First-principles data

According to r²SCAN, Ba2LaRuO6 (space group R-3) (+0.8% uniaxial strain along [1-100]) has a largest local magnetic moment (spin contribution) of 2.099 μ_B, an elastic strain energy of 0.073 meV atom⁻¹ and a tension-positive uniaxial stress of 0.648 GPa. Experiment gives unstrained Ba2LaRuO6 (P-1) an ordered moment of 1.96 μB (powder, for Ru, neutron diffraction).
According to HSE, rhombohedral La2FeNiO6 (space group R-3) has a largest local magnetic moment (spin contribution) of 2.238 μ_B.